Calculated properties

Formula  Space group  System  Functional  Remark  Result  measured
Zr2Sn3S7Se3  Cm  sheet, 1 layer  HISS  -  calculated smallest direct gap 2.220 eV  -
Mo₄S₄Se₆W  Cm  2D sheet, 2-layer-thick film  N12  -  calculated smallest direct gap 1.288 eV  -
AgBiSe₃Sr(010) surface  P2₁/m  8.4-Å-thick slab  HSE06 hybrid DFT  -  calculated smallest direct gap 2.072 eV  -
BiLiSn₃Te₅(11-20) surface  R3m  4.4-Å-thick slab  HSEsol  -  calculated smallest direct gap 1.556 eV  -
O₂Sn(001) surface  Fd-3m  4.5-Å-thick slab  r2SCAN meta-GGA  -  calculated smallest direct gap 1.766 eV  bulk O2Sn (P42/mnm): band gap = 3.6 eV (bulk)
O₄SiTi  -  film, in (010) orientation,, ≈9-Å-thick layer, indices in the ordered crystal's lattice basis  HISS  -  calculated smallest direct gap 4.809 eV  -
Pb4SnS4Se  Imm2  -  HSE06 hybrid DFT  -  calculated smallest direct gap 0.531 eV  -
AlB3N2P2  Cm  sheet, 1 layer  HSE06+D3  -  calculated smallest direct gap 3.277 eV  -
BiRuSb(010) surface  P2₁/c  13.6-Å-thick slab  HSE06 hybrid DFT  -  calculated smallest direct gap 0.356 eV  -
CaHgI₂(11-20) surface  R-3m  19.7-Å-thick slab  N12  -  calculated smallest direct gap 3.198 eV  -
AlCl₆Fr₂K  Fm-3m  -  N12-SX  -  calculated smallest direct gap 6.108 eV  -
BrHSSr(11-20) surface  P6₃mc  4.7-Å-thick slab  HSE12s  -  calculated smallest direct gap 4.821 eV  -
Cl₂INa  P6₃/mmc  -  HSE06 hybrid DFT  -  calculated smallest direct gap 2.582 eV; mh* (harmonic average over directions) 1.332 m0  -
HgZnSeTe  Pmn21  (110) surface, 7.7 Å film  N12-SX  -  calculated smallest direct gap 2.114 eV  -
Mg₃O₆W  P2₁/c  -  rev-vdW-DF2  -  calculated smallest direct gap 3.236 eV  -
CsI₄(001) surface  P2₁/c  20.4-Å-thick slab  HSE06 hybrid DFT  -  calculated smallest direct gap 2.739 eV  -
Hg₂Se₄TeZn₃(010) surface  R3m  4.2-Å-thick slab  HSE06 hybrid DFT  -  calculated smallest direct gap 2.483 eV  -
N₂Se₂Sr₅(100) surface  C2/m  11.5-Å-thick slab  HSEsol  -  calculated smallest direct gap 1.691 eV  -
ordered Mg₀.₂Cd₀.₈S(100) surface  I-4m2  6.2-Å-thick slab  r2SCAN meta-GGA  -  calculated smallest direct gap 2.279 eV  -
Pb3S2I2  -  (110) film, about 12 Å thick (on the ordered crystal's own axes), with Sr for the outermost Pb  HSE06 hybrid DFT  -  calculated smallest direct gap 2.443 eV  -
orthorhombic BeN₂Si  Pna2₁  -  DFT-LDA  -  calculated smallest direct gap 5.148 eV  -
O₂Te  Ima2  -  HSE06 hybrid DFT  -  calculated smallest direct gap 4.148 eV  O2Te (alpha-O2Te (paratellurite), P41212): smallest direct gap = 3.79 eV (powder, diffuse reflectance spectroscopy)
IrO₄Y(001) surface  P2₁/c  3.6-Å-thick slab  HSE06 hybrid DFT  -  calculated smallest direct gap 2.086 eV  -
CaTlBr3  P21/m  sheet, 1 layer  HISS+SOC  -  calculated smallest direct gap 4.792 eV; mh* (harmonic average over directions) 4.564 m0  -
InAlNSb  P3m1  (11-20) surface, 7.8 Å film  TM  -  calculated smallest direct gap 0.240 eV  -
AlGa₃PSb₃(11-20) surface  P3m1  4.2-Å-thick slab  HSE06 hybrid DFT  -  calculated smallest direct gap 2.129 eV  -
ordered InTe₀.₅S₀.₅(110) surface  Pmn2₁  9.4-Å-thick slab  HSE06 hybrid DFT  -  calculated smallest direct gap 1.839 eV  -
YSc2N3  Pmmn  (100) surface, 8.1 Å film  HISS  -  calculated smallest direct gap 1.247 eV  -
TeAsI  P21/m  -  HISS+SOC  -  calculated smallest direct gap 1.354 eV  -
K6AsBi  P-6m2  (11-20) surface, 14.9 Å film  WC  doubtful: the gap is so narrow that the bands may be crossed or inverted  calculated smallest direct gap 0.023 eV  -
ordered Cd₀.₅Zn₀.₅O(100) surface  Pna2₁  11.8-Å-thick slab  HSE06 hybrid DFT  -  calculated smallest direct gap 1.759 eV  -
anti-CdCl2-type Cs₂O(11-20) surface  -  8.3-Å-thick slab  PBE0@PBE  -  calculated smallest direct gap 2.803 eV  bulk Cs2O (R-3m): smallest direct gap = 2.2 eV (powder, 4.2 K, optical absorption)